DFT results

Ca2PdH4 in Imm2 by HSE06 -> calculated minimum direct energy gap 1.62 eV
monoclinic Ca3BiO3I3 in P21/m by HSE06 -> calculated minimum direct energy gap 4.79 eV
orthorhombic KAcSiS4 in Ama2 by HSEsol -> calculated minimum direct energy gap 4.13 eV, crystallographic density Dx 3.95 g/cm^3
hexagonal LiAuCl2 in P6222 by HSE06 -> calculated minimum direct energy gap 3.51 eV, crystallographic density Dx 3.64 g/cm^3, formation energy with respect to competing phases 25 meV per atom
trigonal AgBiP2Se6 in P-31c by HSE06 -> calculated minimum direct energy gap 2.10 eV [measured: AgBiP2Se6 (R-3): smallest direct gap 1.67 eV (at 20 K, by thermoreflectance, on a thin flake)]
trigonal Cs2BaTe2 in P-3m1 by HSE06 -> calculated minimum direct energy gap 2.89 eV
Na2PbI4 in C2/m by HSE06 -> calculated minimum direct energy gap 3.59 eV
tetragonal Cs2HgSnTe4 in I-42m by HSE06 -> calculated minimum direct energy gap 1.89 eV
orthorhombic LaLuSe3 in Cmcm by HSE06 -> calculated minimum direct energy gap 1.65 eV
trigonal CsBe2F5 in P321 by HSE06 -> calculated minimum direct energy gap 9.13 eV, crystallographic density Dx 3.03 g/cm^3, formation energy with respect to competing phases -15 meV per atom
B8 magnesium telluride by HSE06 -> calculated minimum direct energy gap 2.80 eV [measured: MgTe (zincblende, F-43m): band gap 3.4 eV (direct, low temperature)]
tetragonal chromium tetrafluoride (CrF4) in I41md by r2SCAN -> calculated minimum direct energy gap 0.94 eV
Cu2TaNbSe4 in P3m1 by HSE06 -> calculated minimum direct energy gap 1.42 eV
rhombohedral LiY3As2Se2 in R-3m by HSE06 -> calculated minimum direct energy gap 1.71 eV, crystallographic density Dx 5.05 g/cm^3
monoclinic mercury(II) metavanadate (HgV2O6) in C2/m by HSE06 -> calculated minimum direct energy gap 3.97 eV
KSbF6 in Ccce by HSE06 -> calculated minimum direct energy gap 7.79 eV